{"compound": "antifluorite Ir2P", "experiment": "volume = 14.19 Å³/atom (diffraction)", "method": "DFT-PBEsol", "average volume per atom [Å3/atom]": 14.1}
{"compound": "In2AlAs3", "space_group": "I-4m2", "method": "HSEsol", "average volume per atom [Å3/atom]": 25.8}
{"compound": "Al2WSiON4", "space_group": "P63mc, hexagonal", "method": "r2SCAN+rVV10", "average volume per atom [Å3/atom]": 10.2}
{"compound": "TiRuRhAl", "space_group": "F-43m", "method": "DFT-r2SCAN", "average volume per atom [Å3/atom]": 13.8}